Computed values

We ran DFT (r2SCAN) on ordered Cd0.5Hg0.5S in P-4m2 (biaxial ε_∥ = -2.25%, (001) plane) (remark: without LO-TO splitting) and found that its highest-frequency Γ mode without LO–TO splitting is 288 cm⁻¹.
We ran DFT-PBE on trigonal Te in P3_121 (+2% biaxial strain parallel to (0001), zero out-of-plane strain) (remark: without LO-TO splitting) and found that its highest-frequency Γ mode without LO–TO splitting is 132 cm⁻¹. When unstrained Te (crystalline tellurium, P3121) is measured, the highest zone-centre phonon is 142 cm⁻¹ (Raman scattering).